Benchmark for Li3TaO4 (P2/c)

### Volume
| source | value | notes |
|---|---|---|
| r2SCAN | 9.31 Å³/atom | calculated |
| r2SCAN+rVV10 | 9.2 Å³/atom | calculated |
| HSE06 | 9.33 Å³/atom | calculated |
| PBE | 9.61 Å³/atom | calculated |
| expt. | 9.40 Å³/atom | diffraction |